Formula  Space group  System  Method  Remark  Volume [Å³/atom]  measured
CuMg₂AlS₄  I4̄, #82  -  r2SCAN+D4  -  20.2  -
CaPtH₄  Immm, #71  -  SevenNet-0 (machine-learned potential)  doubtful: it relaxed to a cell whose proportions differ from the given one's by over 8%  11.2  -
ZrTiTa₂Mo₆  Amm2, #38  biaxially strained by -1% in the (001) plane  r2SCAN meta-GGA  -  16.5  -
CsKIn₂Cl₆  R3, #146  -  r2SCAN meta-GGA  -  32.4  -
Rb₂La₂SSe₃  P3m1, #156  -  vdW-DF-cx  -  32.4  -
GaAl₃P₃Sb  Cm, #8  ε_[010] = -1%, uniaxial  HISS  -  22.1  -
ZrTiTe4  P2/m  -  HSE06+D3(BJ)  -  26.1  -
Al4SiGe3P4  Cm  -  HSE06 hybrid DFT  -  21.2  -
YBiO₂S  P3m1, #156  -  r2SCAN meta-GGA  -  17.5  -
RuCuBi2O6  R3  at 2 GPa  HSE06 hybrid DFT  not the ground state  13.1  -
L10 VPt  -  biaxially strained by +1% in the (001) plane  HSE12s+SOC  -  13.9  unstrained VPt (P4/mmm): volume 14.08 Å³/atom (diffraction)
WRh₃Al₄  Pmmm, #47  -  r2SCAN meta-GGA  -  13.7  -